Calculated properties

crystal, symmetry, case, functional, remark, result, experiment
InSc2BN4, Cm, under biaxial strain of -1.5% in the (010) plane, PBEsol, doubtful, average high-frequency dielectric constant 8.074; zero-frequency electronic refractive index (directional average) 2.841, -
YAgTe2, P-42_1m, "uniaxial strain ∥ [110]: +2%, transverse dimensions constant", PBEsol, doubtful, average high-frequency dielectric constant 11.91; zero-frequency electronic refractive index (directional average) 3.451, -
ZrSi2C3, P6_3mc, -, PBEsol, doubtful, average high-frequency dielectric constant 13.77; zero-frequency electronic refractive index (directional average) 3.711, -
LiCuO, Cmme, -, PBE, -, average high-frequency dielectric constant 5.196; zero-frequency electronic refractive index (directional average) 2.280, -
strontium titanate, P4mm, -, PBE+U, -, average high-frequency dielectric constant 5.561; zero-frequency electronic refractive index (directional average) 2.358; refractive index difference ne − no -0.017, "SrTiO3 (Pm-3m): electronic permittivity = 6.1 (from refractive index squared); SrTiO3 (cubic, Pm-3m): refractive index = 2.4082 (at 589 nm); SrTiO3 (phase not stated): size of the birefringence = 0.0024 (single crystal, fully 18O-substituted, approximate low-temperature maximum, under 1.40 kV/cm along [110], rotating analyzer)"
MgO, Fm-3m, +3% biaxial strain in the (111) plane, r2SCAN, -, average high-frequency dielectric constant 3.044; zero-frequency electronic refractive index (directional average) 1.745; refractive index difference ne − no -0.016, "unstrained MgO (Fm-3m): electronic permittivity = 2.95 (table mostly at 300 K); unstrained MgO (fcc, Fm-3m): refractive index = 1.736 (at 589 nm)"
rocksalt sodium bromide, Fm-3m, -, PBE, -, average high-frequency dielectric constant 2.844; zero-frequency electronic refractive index (directional average) 1.686; refractive index difference ne − no 0.000, "electronic permittivity = 2.6, refractive index = 1.6412 (B1, at 589 nm)"
YLuF6, P2/m, -, PBEsol, -, average high-frequency dielectric constant 2.451; zero-frequency electronic refractive index (directional average) 1.565, -
InGa2BN4, P3m1, -, r2SCAN, doubtful, average high-frequency dielectric constant 6.024, -
LiH, Fm-3m, -2% biaxial strain in the (111) plane, PBEsol, -, average high-frequency dielectric constant 4.803; lowest ω_opt(Γ) (< 0 if imaginary) 656.9 cm^-1, "unstrained LiH (NaCl type, Fm-3m): electronic permittivity = 3.6 (infrared reflectivity oscillator fit)"
K5AgSe3, P-62m, under biaxial strain of +0.75% in the (0001) plane, PBEsol, doubtful, average high-frequency dielectric constant 4.338; zero-frequency electronic refractive index (directional average) 2.083, -
HfSiC2, P6_3mc, at 5 GPa, PBEsol, doubtful, average high-frequency dielectric constant 13.04; zero-frequency electronic refractive index (directional average) 3.611, -
GaAl2As3, P3m1, -, PBEsol, doubtful, average high-frequency dielectric constant 10.82; zero-frequency electronic refractive index (directional average) 3.289, -
2H-aluminum phosphide, -, uniaxial [11-20] strain of +2%, r2SCAN, -, average high-frequency dielectric constant 7.389, "unstrained AlP (zincblende, F-43m): electronic permittivity = 7.6 (300 K)"
MgPb2S2Se, Immm, -1.2% biaxial strain in the (001) plane, PBE, doubtful, average high-frequency dielectric constant 11.85; zero-frequency electronic refractive index (directional average) 3.442, -
potassium iodide, Fm-3m, -, PBEsol+D3(BJ), -, average high-frequency dielectric constant 3.080; zero-frequency electronic refractive index (directional average) 1.755; refractive index difference ne − no 0.000, "electronic permittivity = 2.62 (square of refractive index), refractive index = 1.673 (average index)"
Ba2HfPbO6, P4/mmm, -, LDA, doubtful, average high-frequency dielectric constant 5.366; zero-frequency electronic refractive index (directional average) 2.317, -
ScAlN2, P-6m2, -, PBE, -, average high-frequency dielectric constant 6.115, -
cubic boron antimonide, -, -, LDA, -, average high-frequency dielectric constant 10.95; zero-frequency electronic refractive index (directional average) 3.309; refractive index difference ne − no 0.000, -
Sc5In2N7, C2/m, C2/m order with 38% unlike pairs, PBE, doubtful, average high-frequency dielectric constant 9.612, -
GaAlAs2, P3m1, on the lattice of GaAlP2, PBEsol, doubtful, average high-frequency dielectric constant 10.42; zero-frequency electronic refractive index (directional average) 3.228, -
LiSbTe2, R-3m, -, PBEsol, doubtful, average high-frequency dielectric constant 20.63; zero-frequency electronic refractive index (directional average) 4.542, -
MgS2, R-3m, starting from the R-3m structure, revPBE+D4, doubtful, average high-frequency dielectric constant 6.101; zero-frequency electronic refractive index (directional average) 2.470, -
CuAu-ordered Ga2PAs, P-4m2, +1% biaxial strain in the (100) plane, PBE, doubtful, average high-frequency dielectric constant 13.59, -